Calculated properties

Task: estimate the PET-MAD-S 1.6 (machine-learned potential) result for rhombohedral NaPSeTe (space group R3m).
Answer: lowest optical phonon at the zone centre (negative if imaginary) -85.22 cm⁻¹

Q: What does r2SCAN meta-GGA give for monoclinic Ir2Pt2GeSi3 (space group Pm) (under uniaxial strain of +3% in the [100] direction, other dimensions fixed)?
A: The density of states within about 0.2 eV of the Fermi level is 0.161 states/eV per atom, the energy relative to the unstrained cell is 15.67 meV/atom and the uniaxial stress, positive in tension is 10.66 GPa.

Q: What does MACE-MPA-0 (machine-learned potential) give for rhombohedral ruthenium iron sulfide Ru3Fe3S8 (space group R-3m)?
A: The lowest optical phonon at the zone centre (negative if imaginary) is -164.9 cm⁻¹.

Q: What does DFT (PBE) give for trigonal Na3ClI2 (space group P-3m1) ((0001) biaxial strain, ε = -1.5%)?
A: The volume is 30 Å³ per atom.

Task: estimate the DFT (PBEsol) result for tetragonal chromium iron aluminum germanide CrFeAl2Ge2 (space group P-4m2) ((100) biaxial strain, ε = +2%).
Answer: magnetic moment 0.5 μB per atom

Q: What does r2SCAN meta-GGA give for orthorhombic zirconium vanadium silicide ZrVSi2 (space group Pmn21)?
A: The density of states within about 0.2 eV of the Fermi level is 0.578 states/eV per atom.

Task: estimate the DFT-LDA result for beta-Zr (space group Im-3m).
Answer: density of states within about 0.2 eV of the Fermi level 1.542 states/eV per atom and mean Fermi velocity 4.484 10⁵ m/s

Q: What does PET-MAD-S 1.6 (machine-learned potential) give for rhombohedral yttrium scandium nitride Y2Sc5N7 (space group R-3m)?
A: The elastic constant C44 is 149.3 GPa, the Poisson's ratio (Hill average) is 0.170, the longitudinal speed of sound in a polycrystal is 8.732 km/s, the transverse speed of sound in a polycrystal is 5.505 km/s and the elastic Debye temperature is 783.1 K.

Task: estimate the PET-OMat-S (machine-learned potential) result for Cs2PbSnI6 (space group P4/m) (remark: without LO-TO splitting).
Answer: highest zone-center phonon 107 cm⁻¹

Q: What does DFT (PBEsol) give for trigonal indium aluminum phosphide In3Al5P8 (space group P3m1)?
A: The electron effective mass is 0.39 electron masses.

Task: estimate the DFT (PBE) result for ζ-Mn2N (space group Pbcn) (+2.4% uniaxial strain along [001], other dimensions held).
Answer: mean distance to the nearest neighbour 1.934 Å, shortest distance from Mn to its first shell of neighbours 1.934 Å and longest distance from Mn to its first shell of neighbours 1.971 Å

Task: estimate the DFT (PBE) result for monoclinic Sr2InSbN4 (space group C2/m) ((001) biaxial strain, ε = -0.75%).
Answer: longest distance from In to its first shell of neighbours 2.407 Å and strain normal to the (001) plane 0.581 %

Task: estimate the r2SCAN+D3(BJ) result for tetragonal tungsten triselenide (space group P4/ncc) ((001) biaxial strain, ε = -1.5%).
Answer: volume 28 Å³ per atom

Q: What does WC give for rhombohedral iridium lead selenide Ir3Pb2Se2 (space group R-3m)?
A: The density of states within about 0.2 eV of the Fermi level is 0.318 states/eV per atom.

Q: What does PBE+D3(BJ) give for CuAu-I ordered InGaAs2 (space group P-4m2) (remark: without LO-TO splitting)?
A: The highest zone-center phonon is 238 cm⁻¹.

Task: estimate the PW91 result for orthorhombic TiW intermetallic (space group Cmme).
Answer: density of states within about 0.2 eV of the Fermi level 1.397 states/eV per atom and mean Fermi velocity 2.892 10⁵ m/s

Task: estimate the DFT (PBEsol) result for orthorhombic ZnGeCSe (space group I212121) ((100) biaxial strain, ε = +3%).
Answer: longest distance from Ge to its first shell of neighbours 1.973 Å and strain normal to the (100) plane -3.498 %

Q: What does PBE+U give for orthorhombic CaCoB3O7 (space group Cmme)?
A: The largest spin moment on one atom is 0.000 μB.

Q: What does DFT (PBE) give for an isolated sheet of lead monoselenide (-1.2% in-plane biaxial strain)?
A: The ionization energy is 4.4 eV.

Q: What does DFT-LDA give for SnGe3Te4 (space group C2/m) (-1.2% uniaxial strain along [100])?
A: The volume is 27 Å³ per atom.

Task: estimate the DFT (PBEsol) result for trigonal GaBNAs (space group P3m1).
Answer: density 5.535 g/cm³, mean distance to the nearest neighbour 1.800 Å, lattice constant a 3.272 Å, lattice constant c 5.483 Å and mean distance from the As site to its 3 nearest neighbours 2.057 Å

Q: What does DFT (PBEsol) give for trigonal tungsten molybdenum nitride WMo7N8 (space group P3m1) ((0001) biaxial strain, ε = -0.5%)?
A: The volume is 10 Å³ per atom.

Q: What does r2SCAN meta-GGA give for h-scandium(III) nitride?
A: The theoretical smallest direct gap is 1.580 eV.
Measurements on ScN (rock-salt, Fm-3m) find a smallest direct gap of 2.1 eV.

Q: What does r2SCAN meta-GGA give for cubic zinc monoxide (space group F-43m)?
A: The volume is 12 Å³ per atom.
When ZnO (P63mc) is measured, the volume is 11.90 Å³/atom (293 K, diffraction).